First-principles data

Within r2SCAN, Ge3C2S2 (P3) (+2% biaxial strain in the (0001) plane) is found to have a volume of 20.3 Å³/atom. monoclinic Nb2VHfN4 (P2/m, no. 10) was studied in r2SCAN, where its volume equals 10.6 Å³/atom. Within PET-MAD-S 1.6 (machine-learned potential), trigonal Sn2GeTe3 (P-3m1, no. 164) is found to have a volume of 30.5 Å³/atom. Within rev-vdW-DF2, hexagonal ordered InSe0.5S0.5 (P-6m2, no. 187) is found to have a volume of 28.4 Å³/atom. alpha-cristobalite-like carbon dioxide was studied in PBEsol, where its volume equals 7.6 Å³/atom. As measured, CO2 (Pa-3) has a volume of 14.82 Å³/atom (150 K, diffraction). Within LDA, rhombohedral Bi (R-3m) is found to have a volume of 33.9 Å³/atom. Measurements on it find a volume of 35.38 Å³/atom (diffraction). orthorhombic BiAgK2 (Cmcm, no. 63) (uniaxial [100] strain of -0.75%) was studied in PBE, where its volume equals 36.8 Å³/atom. Measurements on unstrained BiAgK2 (C2221) find a volume of 35.01 Å³/atom (diffraction). Within r2SCAN, orthorhombic GaAlIn6S8 (Amm2, no. 38) (ε_biax = +1.2% in the (010) plane) is found to have a volume of 26.1 Å³/atom. Within PET-OMAD-S (machine-learned potential), rhombohedral ordered Sn0.25Si0.75 (R3m, no. 160) (uniaxial [11-20] strain of +1%) is found to have a volume of 23.4 Å³/atom. rhombohedral ordered Mg0.5Zn0.5O (R3m, no. 160) was studied in vdW-DF-cx, where its volume equals 12.2 Å³/atom. Within PBE+D3(BJ), trigonal Al2B4N5As (P3m1, no. 156) is found to have a volume of 10.6 Å³/atom. Within PBE, NiAs-type BiRh is found to have a volume of 21.6 Å³/atom. Measurements on it find a volume of 20.55 Å³/atom (diffraction). Within PBE, tetragonal BaTiO3 (P4mm) (+0.75% biaxial strain in the (100) plane) is found to have a volume of 13.6 Å³/atom. In the lab, unstrained BaTiO3 (P4mm) shows a volume of 12.86 Å³/atom (diffraction). monoclinic Ti4CN3 (C2/m, no. 12) (ε_biax = +0.75% in the (001) plane) was studied in PBEsol, where its volume equals 9.6 Å³/atom. wurtzite GaN (P63mc) (+2% biaxial strain in the (0001) plane) was studied in PET-OMAD-S (machine-learned potential), where its volume equals 11.7 Å³/atom. Measurements on unstrained GaN (P63mc) find a volume of 11.52 Å³/atom (diffraction). fcc cobalt was studied in rSCAN, where its volume equals 10.8 Å³/atom. Experimentally, it has a volume of 11.17 Å³/atom (diffraction). tetragonal iron trigallide (P42/mnm, no. 136) (ε_biax = +1% in the (001) plane) was studied in r2SCAN, where its volume equals 15.7 Å³/atom. Measurements on unstrained FeGa3 (P42/mnm) find a volume of 16.12 Å³/atom (diffraction). Within MACE-MPA-0 (machine-learned potential), cubic ordered AlAs0.25P0.75 (P-43m, no. 215) (ε_biax = +0.75% in the (111) plane) is found to have a volume of 21.5 Å³/atom. rock-salt hafnium carbide (uniaxial [001] strain of -1%) was studied in PBE, where its volume equals 12.5 Å³/atom. Within SevenNet-l3i5 (machine-learned potential), tetragonal Cu2NiCoTi4 (P4mm, no. 99) is found to have a volume of 14.1 Å³/atom. Within LDA, HfTiO4 (I-4m2) (+0.8% biaxial strain in the (001) plane) is found to have a volume of 12.4 Å³/atom. Within PET-OMat-S (machine-learned potential), trigonal ordered Ga0.5Al0.5N (P3m1, no. 156) (P3m1 site ordering, fraction of unlike pairs = 50%) is found to have a volume of 11.2 Å³/atom. Within PBEsol, orthorhombic PdK2O2 (Immm, no. 71) is found to have a volume of 16.9 Å³/atom. Within PET-MAD-S 1.6 (machine-learned potential), Sc2BN3 (P4/mmm) is found to have a volume of 10.4 Å³/atom.